At the r²SCAN level, SmCu2Ge2 [I4/mmm, tetragonal] shows a volume of 17.1 Å^3/atom.
At the r²SCAN level, W2Ga5 [P4/mbm, tetragonal] shows a volume of 15.9 Å^3/atom.
According to r²SCAN, HfNb4In [Cmmm, orthorhombic] has a volume of 19.5 Å^3/atom.
At the r2SCAN+rVV10 level, BaAgCdCl6 [C2, monoclinic] shows a volume of 28.6 Å^3/atom.
According to r²SCAN, Ca8PdAg2 [C2/m, monoclinic] has a volume of 31.3 Å^3/atom.
At the r²SCAN level, La7Te [Cmcm] shows a volume of 37.0 Å^3/atom.
According to r²SCAN, Sc6MnCo2 [Immm, orthorhombic] has a volume of 19.8 Å^3/atom.
As measured, Mg(SCN)2·4H2O (P21/c) has a volume of 12.83 Å³/atom (diffraction). According to r2SCAN+rVV10, Mg(SCN)2·4H2O [P2_1/c, monoclinic] has a volume of 11.9 Å^3/atom.
According to r²SCAN, WMoC2 [Imm2, orthorhombic] has a volume of 10.4 Å^3/atom.
According to r²SCAN, CsN3O4 [Pca2_1, orthorhombic] has a volume of 16.4 Å^3/atom.
According to r²SCAN, ScHfFe4 [F-43m] has a volume of 14.5 Å^3/atom.
At the r2SCAN+rVV10 level, PrNpO2I2 [P4mm, tetragonal] shows a volume of 25.3 Å^3/atom.
According to r²SCAN, VFeIr6 [P4/mmm, tetragonal] has a volume of 13.8 Å^3/atom.
At the r²SCAN level, K3SrF7 [Cm, monoclinic] shows a volume of 19.6 Å^3/atom.
At the r²SCAN level, Ca2NiIr3Ga4 [P-4m2, tetragonal] shows a volume of 17.7 Å^3/atom.
According to r²SCAN, Na3BiPu2S6 [C2/m] has a volume of 23.9 Å^3/atom.
At the r²SCAN level, Hf2CuB2 [Cmmm] shows a volume of 12.7 Å^3/atom.
At the r2SCAN+U level, NiP2TeO8 [P-1] shows a volume of 13.4 Å^3/atom.
According to r2SCAN+rVV10, Ba5LaS6 [C2/m, monoclinic] has a volume of 31.0 Å^3/atom.
At the r2SCAN+rVV10 level, Sc6GaTe5 [C2/m, monoclinic] shows a volume of 24.6 Å^3/atom.
At the r²SCAN level, Co2Rh5Ir3 [C2/m] shows a volume of 13.4 Å^3/atom.
According to r2SCAN+U, RbWF6 [P-1] has a volume of 16.1 Å^3/atom.
At the r²SCAN level, MgAlCm3S7 [P6_3, hexagonal] shows a volume of 21.8 Å^3/atom.
At the r2SCAN+rVV10 level, CsLa2CuTeS3 [Cmcm] shows a volume of 29.4 Å^3/atom.
At the r²SCAN level, LiBe2AlS4 [I-42m, tetragonal] shows a volume of 16.7 Å^3/atom.
According to r²SCAN, HfPd4Zn2Sn [P4/mmm, tetragonal] has a volume of 16.0 Å^3/atom.
According to r²SCAN, Sc5CuAu4 [P4/mmm, tetragonal] has a volume of 18.9 Å^3/atom.
At the r²SCAN level, Bi2Cu3O8 [P2_1/c, monoclinic] shows a volume of 12.6 Å^3/atom.
According to r2SCAN+U, SrNi3Pd4O12 [Im-3] has a volume of 10.6 Å^3/atom.
According to r²SCAN, CaY3Pt8 [P3m1, trigonal] has a volume of 18.7 Å^3/atom.
According to r2SCAN+rVV10, Ba2MnSnTe5 [Cmc21] has a volume of 35.4 Å^3/atom.
At the r²SCAN level, LaSc(AsO4)2 [P-3m1] shows a volume of 14.7 Å^3/atom.